crystal & space group & case & method & remark & result & measured \\
\hline
TiZrS4 & P3m1 & -1.5% uniaxial strain along [11-20] & PET-MAD-S 1.6+D3(BJ) (machine-learned potential) & - & minimum optical phonon frequency ω_min at the Γ point (imaginary modes negative) 22.53 cm-1 & - \\
KSbS2 & R-3m & - & PET-MAD-S 1.6+D3(BJ) (machine-learned potential) & - & minimum optical phonon frequency ω_min at the Γ point (imaginary modes negative) 22.79 cm-1 & - \\
boron suboxide & R-3m & -1.6% uniaxial deformation along [1-100] & GGA-PBEsol & - & minimum optical phonon frequency ω_min at the Γ point (imaginary modes negative) 370.7 cm-1; average high-frequency dielectric constant 5.830; long-wavelength index of refraction (isotropic average) 2.414 & - \\
HfSc3N4 & Pm-3m & +1.5% uniaxial deformation along [001] & MACE-MPA-0 (machine-learned potential) & - & minimum optical phonon frequency ω_min at the Γ point (imaginary modes negative) 143.9 cm-1 & - \\
MnFeCoNi & P3m1 & - & MACE-MPA-0 (machine-learned potential) & - & minimum optical phonon frequency ω_min at the Γ point (imaginary modes negative) 88.05 cm-1 & - \\
Zr5Al2C3 & R-3m & - & GGA-PBEsol & - & minimum optical phonon frequency ω_min at the Γ point (imaginary modes negative) 61.04 cm-1 & - \\
silver aluminium sulfide & P3m1 & ε = +2% along [1-100], all other strain components zero & GGA-PBEsol & - & minimum optical phonon frequency ω_min at the Γ point (imaginary modes negative) 40.83 cm-1; average high-frequency dielectric constant 8.029; long-wavelength index of refraction (isotropic average) 2.834 & unstrained AgAlS2 (chalcopyrite, I-42d): refractive index 2.3 \\
2H-silicon carbide & - & ε = -3% along [1-100], all other strain components zero & GGA-PBE & - & minimum optical phonon frequency ω_min at the Γ point (imaginary modes negative) 253.8 cm-1; average high-frequency dielectric constant 7.029 & unstrained SiC (P63mc): electronic permittivity 6.51 (in the basal plane, long-wavelength limit of Cauchy fit to measured indices) \\
Zn2SeTe & R-3m & - & GGA-PBEsol & - & minimum optical phonon frequency ω_min at the Γ point (imaginary modes negative) 45.49 cm-1 & - \\
La2NF2Br & P-6m2 & - & PET-MAD-S 1.6 (machine-learned potential) & - & minimum optical phonon frequency ω_min at the Γ point (imaginary modes negative) -189.7 cm-1 & - \\
Al5PAs4 & I-4 & -3% biaxial strain in the (001) plane & GGA-PBEsol & - & minimum optical phonon frequency ω_min at the Γ point (imaginary modes negative) 108.0 cm-1 & - \\
Pd2Au & Immm & - & GGA-PBEsol & - & minimum optical phonon frequency ω_min at the Γ point (imaginary modes negative) 105.2 cm-1 & - \\
InGa3Sb3As & Cm & - & PET-OMat-S (machine-learned potential) & - & minimum optical phonon frequency ω_min at the Γ point (imaginary modes negative) 35.60 cm-1 & - \\
tetragonal perovskite BTO & - & - & GGA-PBE & - & minimum optical phonon frequency ω_min at the Γ point (imaginary modes negative) -132.8 cm-1 & - \\
Cs2LiGaH4F2 & C2/m & ε = +2% along [001], all other strain components zero & GGA-PBEsol & - & minimum optical phonon frequency ω_min at the Γ point (imaginary modes negative) 47.24 cm-1; average high-frequency dielectric constant 3.170; long-wavelength index of refraction (isotropic average) 1.780 & - \\
ω-niobium metal & P6/mmm & - & rev-vdW-DF2 & - & minimum optical phonon frequency ω_min at the Γ point (imaginary modes negative) -171.6 cm-1 & - \\
Sn7C & P-43m & -1.5% biaxial strain in the (001) plane & PET-OMat-S (machine-learned potential) & - & minimum optical phonon frequency ω_min at the Γ point (imaginary modes negative) 36.16 cm-1 & - \\
CaCdZnS3 & P3m1 & -2% biaxial strain parallel to (0001) & GGA-PBE & - & minimum optical phonon frequency ω_min at the Γ point (imaginary modes negative) 25.85 cm-1; average high-frequency dielectric constant 5.239; long-wavelength index of refraction (isotropic average) 2.289 & - \\
SnSi13 & R3 & - & GGA-PBEsol & - & minimum optical phonon frequency ω_min at the Γ point (imaginary modes negative) 108.1 cm-1; average high-frequency dielectric constant 14.08; long-wavelength index of refraction (isotropic average) 3.752 & - \\
Ba3ZrPbSnO9 & Amm2 & - & SevenNet-l3i5 (machine-learned potential) & - & minimum optical phonon frequency ω_min at the Γ point (imaginary modes negative) 67.32 cm-1 & - \\
HgCdSeTe & R3m & - & GGA-PBE & - & minimum optical phonon frequency ω_min at the Γ point (imaginary modes negative) 25.87 cm-1 & - \\
MnZnTe2 & P-3m1 & - & optB88-vdW & not the ground state & minimum optical phonon frequency ω_min at the Γ point (imaginary modes negative) 78.38 cm-1 & - \\
SnGeSi2O8 & Pm & - & SevenNet-l3i5+D3(BJ) (machine-learned potential) & - & minimum optical phonon frequency ω_min at the Γ point (imaginary modes negative) 148.7 cm-1 & - \\
ScNiAs & F-43m & - & LDA & - & minimum optical phonon frequency ω_min at the Γ point (imaginary modes negative) 224.4 cm-1 & - \\
In5AlN3As3 & Cm & - & SevenNet-0 (machine-learned potential) & - & minimum optical phonon frequency ω_min at the Γ point (imaginary modes negative) 29.75 cm-1 & - \\
YScInN3 & I4mm & -1% biaxial strain in the (100) plane & r²SCAN & - & minimum optical phonon frequency ω_min at the Γ point (imaginary modes negative) 116.1 cm-1 & - \\
La2TiBiO6 & P4/mmm & - & MACE-MPA-0 (machine-learned potential) & - & minimum optical phonon frequency ω_min at the Γ point (imaginary modes negative) -256.5 cm-1 & - \\
SiSn & Pmma & - & vdW-DF-C09 & - & minimum optical phonon frequency ω_min at the Γ point (imaginary modes negative) -90.12 cm-1 & - \\
cubic potassium antimonide & - & external pressure of 0.5 GPa & MACE-MPA-0 (machine-learned potential) & - & minimum optical phonon frequency ω_min at the Γ point (imaginary modes negative) 73.35 cm-1 & - \\
InSn5 & F222 & - & PET-OMat-S (machine-learned potential) & - & minimum optical phonon frequency ω_min at the Γ point (imaginary modes negative) 12.18 cm-1 & - \\
MnBi2Se4 & - & sheet & PET-OMat-S (machine-learned potential) & - & minimum optical phonon frequency ω_min at the Γ point (imaginary modes negative) 25.54 cm-1 & - \\
Cu2AsBr & P3m1 & - & PET-OMat-S (machine-learned potential) & - & minimum optical phonon frequency ω_min at the Γ point (imaginary modes negative) 42.06 cm-1 & - \\